YSc4InN6 in P3m1, #156 | HSE06 hybrid DFT | theoretical band-gap energy: 1.38 eV
NiO in R-3m, #166, -0.75% uniaxial strain along [1-100] | r2SCAN meta-GGA | theoretical band-gap energy: 2.29 eV; vs measured: unstrained NiO (R-3m): band gap 4.0 eV (powder, O K-edge x-ray emission and absorption)
CeGd2In3 in P4/mmm | DFT-LDA | theoretical band-gap energy: 0.00 eV
HfPdRuGa in F-43m, #216 | rMS-RPBEl | theoretical band-gap energy: 0.00 eV
Sn2PtS3Se3 in P3m1, #156, -0.8% biaxial strain in the (0001) plane | SCAN0 | theoretical band-gap energy: 1.92 eV
Ca2SbPO6 in Cmcm, #63 | DFT (PBEsol) | theoretical band-gap energy: 3.02 eV
MgInSnSb in P4mm, +0.75% uniaxial strain along [001] | HSE06 hybrid DFT | theoretical band-gap energy: 0.00 eV
Cs2PdHgBr6 in I4/mmm, #139 | DD-r²SCANH | theoretical band-gap energy: 2.69 eV